GGA-PBE run on MnP-type NiSi (space group Pnma), (001) surface, 11.3 Å film finished: density of states within about 0.2 eV of the Fermi level = 0.405 states/eV per atom
HSE06@PBE run on α-NaFeO2-type BiKS2, (11-20)-oriented surface, 6.2 Å thick finished: theoretical smallest direct gap = 1.367 eV [measured: bulk BiKS2 (alloy, Fm-3m): band gap = 1.23 eV (diffuse reflectance)]
GGA-PBE run on TaVC2 (space group #123) finished: formation energy = -0.52 eV per atom
HSE run on AlGa2In2P5 (space group #44), (010)-oriented surface, 7.9 Å thick finished: ionization potential = 5.72 eV
PET-OMAD-S (machine-learned potential) run on In5N2As3 (space group #160) finished: elastic constant C44 = 20.69 GPa, Poisson's ratio (Hill average) = 0.340, Vickers hardness (empirical estimate) = 3.776 GPa, longitudinal speed of sound in a polycrystal = 4.131 km/s, transverse speed of sound in a polycrystal = 2.034 km/s, elastic Debye temperature = 240.1 K
GGA-PBE run on Al2PAs (space group P3m1), Se substituting for P (site 3 of 3), 1 in 12 finished: theoretical widest gap near the Fermi level = 1.000 eV, theoretical gap between filled and empty levels = 0.000 eV
rev-vdW-DF2 run on Hf3S2Se2Te2 (space group #12), ultrathin sheet, 2-layer stack (remark: doubtful) finished: density of states within about 0.2 eV of the Fermi level = 0.149 states/eV per atom
rVV10 run on MoWO6 (space group #26), ultrathin sheet, thickness 1 layer (remark: doubtful) finished: electron affinity = 7.59 eV
GGA-PBEsol run on TiPbBr6 (space group #146), ultrathin sheet, 2-layer stack finished: theoretical band gap = 1.41 eV
GGA-PBEsol run on rh-In2O3, (0001)-oriented surface, 4.9 Å thick finished: theoretical band gap = 1.31 eV [measured: bulk In2O3 (corundum (α), R-3c): optical gap = 3.7 eV]
HSE run on B2AsSb (space group #156) finished: theoretical band gap = 1.21 eV
PET-MAD-S 1.6+D3(BJ) (machine-learned potential) run on FeSi-type RuSi, (001)-oriented surface, 7.0 Å thick finished: surface energy = 2.76 J/m²